When cubic SrTiO3 in Pm-3m (+1% biaxial strain in the (110) plane) is calculated with PBE, the volume is 12.4 Å^3/atom. In the lab, unstrained SrTiO3 (Pm-3m) shows a volume of 11.91 Å³/atom (diffraction).
When HfMoZr2S8 in C2/m, no. 12 is calculated with MACE-MPA-0 (machine-learned potential), the bulk modulus K is 36 GPa.
We ran PBE on ZrV3C4 in R-3m, no. 166 and found that its volume is 9.9 Å^3/atom.
When antiperovskite Fe3RhN in Pm-3m, no. 221 is calculated with PBE, the DOS within ~0.2 eV of E_F is 0.918 states/eV per atom, the spin polarisation near the Fermi level is -38.09 %, the maximum local spin moment is 2.591 μ_B, the polarization-averaged intraband plasma energy is 4.458 eV and the orientation-averaged ρλ product is 9.088 10⁻¹⁶ Ω m².
When Sc6TeSe5 in P3m1, no. 156 is calculated with PBE+D3(BJ), the DOS within ~0.4 eV of E_F is 0.518 states/eV per atom.
We ran r²SCAN on Ga3Al3PAs5 in P3m1, no. 156 and found that its Debye temperature Θ_D from the average sound velocity is 388.6 K.
When TeO3 in R-3c is calculated with PBE (remark: without LO-TO splitting), the top zone-centre optical mode is 651 cm-1.
When KLaTi2O6 in P4/mmm, no. 123 is calculated with PBEsol, the volume is 11.8 Å^3/atom.
When TeMoO6 in P6/mmm, no. 191 is calculated with PBEsol, the volume is 14.7 Å^3/atom.
When cubic BaZrO3 in Pm-3m, no. 221 is calculated with optB88-vdW, the electron effective mass is 0.50 m_e.
When Cs4MnAs2Cl12 in R-3m is calculated with PBEsol, the formation energy from the elements is -1.42 eV atom⁻¹.
We ran PBE+D3(BJ) on alpha-MgCl2 and found that its a is 3.617 Å, its lattice parameter c is 17.57 Å, its density ρ is 2.382 g cm⁻³, its mean nearest-neighbour (NN) spacing is 2.501 Å, its shortest Cl–X distance (X in the first shell) is 2.501 Å and its distance from Cl to its farthest first-shell neighbor is 2.501 Å. In experiments on it, a = 3.632, c = 17.795 Å (chloromagnesite, 298 K, X-ray diffraction) and the density is 2.32 g/cm³ (rhombohedral).
When CuBiNF in P3m1, no. 156 is calculated with r²SCAN, the electron effective mass is 0.76 m_e.
We ran PBEsol on GeSi2N4 in Pm, no. 6 and found that its calculated bandgap energy is 3.31 eV.
When CsRbOs4O12 in I-4m2, no. 119 is calculated with PBE, the DOS within ~0.4 eV of E_F is 0.549 states/eV per atom.
When PbSnSSe in R3m, no. 160 is calculated with PET-OMAD-S (machine-learned potential), the elastic stiffness coefficient c44 is 44.68 GPa, the Poisson's ratio (Voigt–Reuss–Hill average) is 0.297, the longitudinal wave velocity of the polycrystalline aggregate is 3.499 km/s, the aggregate shear-wave velocity V_S is 1.880 km/s and the Debye temperature Θ_D from the average sound velocity is 211.0 K.